Simulation summary

We ran PBEsol+D3 on a substitutional Ge impurity at the P site (site 2 of 4) in a sheet of P₂Si (1 out of 32) and found that its theoretical max. energy gap near E_F is 0.722 eV and its theoretical HOMO-LUMO energy gap ΔE_HL is 0.118 eV.
We ran PBEsol on Ag₂BaGeSSe₃ (Cm, no. 8) and found that its cell volume per atom is 25.1 Å^3/atom.
When Ir₂MnNi₆ (P1̄, no. 2) is calculated with PET-OMat-S (machine-learned potential) (remark: not the ground state), the cell volume per atom is 11.8 Å^3/atom.
When undoped O5V2 (orthorhombic Pmmn) is measured, the optical gap is 2.11 eV (powder, 300 K, UV-vis diffuse reflectance). We ran HSEsol on a substitutional P impurity at the vanadium site in alpha-O₅V₂ (Pmmn, no. 59) (1 out of 8) (remark: doubtful: the cell isn't fully relaxed) and found that its theoretical max. energy gap near E_F is 3.171 eV and its theoretical HOMO-LUMO energy gap ΔE_HL is 3.171 eV.
We ran vdW-DF-cx on a substitutional Bi impurity at the Pd site (4-fold site) in Co₃CuPd₂Se₈ (R3m, no. 160) (1 out of 4) and found that its density of states within about 0.4 eV of the Fermi energy is 0.560 states/eV per atom.
When a substitutional Ca impurity at the Ti site (6-fold site) in ε-OTi (1 out of 18) is calculated with HSE06, the substitution energy E_sub is 1.32 eV.
We ran revTPSS on a substitutional P impurity at the S site (site 1 of 2) in AlGaS₃ (R32, no. 155) (1 out of 24) (remark: doubtful: it includes the strain energy of another functional's geometry) and found that its substitution energy E_sub is 2.23 eV.
When a freestanding sheet of In₂Te₅(II) (thickness of 2 layers) is calculated with rVV10, the harmonic average of the effective mass of holes over crystal directions is 0.929 mₑ.
When a neutral vacancy on the Ca sublattice in CaPd₇ (Fm3̄m, no. 225) (32-site supercell) is calculated with PBEsol+DMFT, the highest long-lived on-site d-electron moment in the paramagnetic (PM) phase is 0.125 Bohr magnetons and the max. d-shell μ_inst is 0.691 Bohr magnetons.
We ran LDA on a (112̄0) slab of InScSe₂ (R3̄m, no. 166) (5.8 Å slab) and found that its CBM depth below vacuum is 4.15 eV.
In experiments on FeSi (P213), the band gap is 0.05 eV (B20, at low temperature, approximate). We ran r2SCAN on epsilon-FeSi and found that its theoretical max. energy gap near E_F is 0.334 eV and its theoretical HOMO-LUMO energy gap ΔE_HL is 0.334 eV.
When CuIn₄Pd₁₅ (P4/mmm, no. 123) is calculated with r2SCAN, the lattice parameter a is 3.990 Å and the length of lattice vector c is 19.61 Å.
We ran r2SCAN on a (100) slab of Sc₂Zn (I4/mmm, no. 139) (9.8 Å slab) and found that its mean distance to the closest neighbouring atom is 2.856 Å, its distance between the top and bottom atomic planes of the slab is 8.210 Å and its shortest nearest-neighbor distance is 2.810 Å.
When SrMg2Ag2Sn2 (R-3m) is calculated with r2SCAN, the lattice parameter a is 4.734 Å, the length of lattice vector c is 26.38 Å, the volumetric mass density is 5.736 g/cm3, the mean distance to the closest neighbouring atom is 2.918 Å and the shortest nearest-neighbor distance is 2.811 Å.
When a (001)-oriented film of BiTiZn (film thickness ca. 14 Å, Miller indices {001} referred to the underlying tetragonal lattice) is calculated with PBEsol, the electron work function is 4.17 eV.
We ran PBEsol on W substituting for Fe (site 2 of 4) in Fe13Ge3 (Pm-3m) (1 in 26) and found that its density of states within about 0.4 eV of the Fermi energy is 0.887 states/eV per atom, its spin polarization around the Fermi energy is 1.11 %, its net spin magnetic moment per cell is 43.41 Bohr magnetons and its largest atomic spin magnetic moment is 2.558 Bohr magnetons.